Calculated properties

At the DFT (PBEsol) level, GaAgTe2 (space group Aem2) shows a computed band gap of 0.00 eV. Experimentally, GaAgTe2 (chalcopyrite, I-42d) has a band gap of 1.32 eV (298 K, direct).
According to PBE+U, CoMnCs2F6 (space group P4/mmm) has a magnetic moment of 0.20 μB/atom. In the lab, CoMnCs2F6 (12R, R-3m) shows a saturation moment per atom of 0.199 μB.
According to PET-MAD-S 1.6 (machine-learned potential), ThO2 (space group Fm-3m) has a lowest optical phonon at the zone centre (negative if imaginary) of 268.4 cm⁻¹.
According to PET-OMAD-S (machine-learned potential), PdS2 (space group Pa-3) (on the lattice of PdSe2) (remark: without LO-TO splitting) has a highest zone-center phonon of 415 cm-1. As measured, PdS2 (Pbca) has a highest zone-centre phonon of 482 cm⁻¹ (film, 10 nm, polarized Raman).
At the DFT (PBE) level, a sheet of GeBi2Te4 (+1% biaxial strain in its plane) (remark: doubtful: the gap is so narrow that the bands may be inverted) shows a hole mass (harmonic mean over directions) of 0.968 m_e.
At the PET-MAD-S 1.6 (machine-learned potential) level, ordered Al0.5Ga1.5O3 (space group Cm) (-1% uniaxial strain along [001]) shows an energy relative to the unstrained cell of 0.914 meV/atom and a uniaxial stress, positive in tension of -2.811 GPa.
According to DFT (PBE), ordered KTa0.5Nb0.5O3 (space group R3m) has a computed band gap of 2.07 eV. In experiments on KTa0.5Nb0.5O3 (alloy), the band gap is 3.6 eV.
According to LDA (VWN), AlSc2N3 (space group P-3m1) has a computed band gap of 0.27 eV.
According to PET-MAD-S 1.6+D3(BJ) (machine-learned potential), Ga4P2AsSb (space group I-4) (+1.6% biaxial strain in the (110) plane) has an energy relative to the unstrained cell of 5.523 meV/atom and a mean in-plane stress, positive in tension of 2.349 GPa.
At the DFT (PBEsol) level, Sr2FeVO6 (space group P4/mmm) (at 8 GPa) shows a lattice constant a of 3.765 Å, a lattice constant c of 7.473 Å, a density of 5.925 g/cm³, a mean distance to the nearest neighbour of 2.012 Å, a shortest distance from V to its first shell of neighbours of 1.833 Å and a longest distance from V to its first shell of neighbours of 1.883 Å.
At the DFT (PBEsol) level, Zn2AsI (space group P3m1) shows a density of 5.953 g/cm³, a mean distance to the nearest neighbour of 2.568 Å, a lattice constant a of 3.949 Å, a lattice constant c of 6.871 Å and a mean distance from the Zn site to its first shell of neighbours of 2.692 Å.
At the DFT (r2SCAN) level, Ga4Cl7 (space group R-3m) shows a volume of 27.0 Å³/atom.
At the WC level, Pb3GeO5 (space group I4/mcm) shows an electron effective mass of 0.96 m_e.
According to DFT (LDA), Hf3SnO8 (space group P3m1) has a computed band gap of 3.87 eV.
According to MACE-MPA-0 (machine-learned potential), pyrite-type SnO2 (at 8 GPa) has a volume of 11.0 Å³/atom. As measured, SnO2 (P42/mnm) at ambient pressure has a volume of 11.92 Å³/atom (diffraction).
According to PBE+D3(BJ), rhombohedral SbI3 (+3% biaxial strain in the (0001) plane) has an energy relative to the unstrained cell of 6.107 meV/atom and a mean in-plane stress, positive in tension of 0.777 GPa.
According to revTPSS, ordered Cd0.25Zn0.75 (space group Pmm2) has a density of states within about 0.2 eV of the Fermi level of 0.267 states/eV per atom and a mean Fermi velocity of 11.09 10⁵ m/s.
According to rev-vdW-DF2, HfW3Mo2N6 (space group C2/m) has a density of states within about 0.4 eV of the Fermi level of 0.376 states/eV per atom.
According to rSCAN, HfSi (space group Cmmm) has a density of states within about 0.2 eV of the Fermi level of 0.389 states/eV per atom.
At the CHGNet 0.3.0+D3(BJ) (machine-learned potential) level, In2Ba3O6 (space group I4/mmm) (-2.4% biaxial strain in the (100) plane) shows a volume of 17.3 Å³/atom. Experiment gives unstrained In2Ba3O6 (I4/mmm) a volume of 17.33 Å³/atom (diffraction).
At the r²SCAN+rVV10 level, B2 ScPt (space group Pm-3m) shows a density of states within about 0.2 eV of the Fermi level of 0.547 states/eV per atom and a mean Fermi velocity of 7.738 10⁵ m/s.
According to DFT (PBE), Cr2CdSe4 spinel (+1% uniaxial strain along [111]) has a magnetic moment of 0.86 μB/atom. Experiment gives Cr2CdSe4 (spinel, Fd-3m) a saturation moment per atom of 0.849 μB (single crystal, 4.2 K, flux grown).
According to PBE+D4, rock-salt LaP (space group Fm-3m) has a computed band gap of 0.00 eV.
At the Stillinger-Weber (force field) level, ordered CdS0.25Se0.5Te0.25 (space group Pm) (remark: without LO-TO splitting) shows a highest zone-center phonon of 354 cm-1.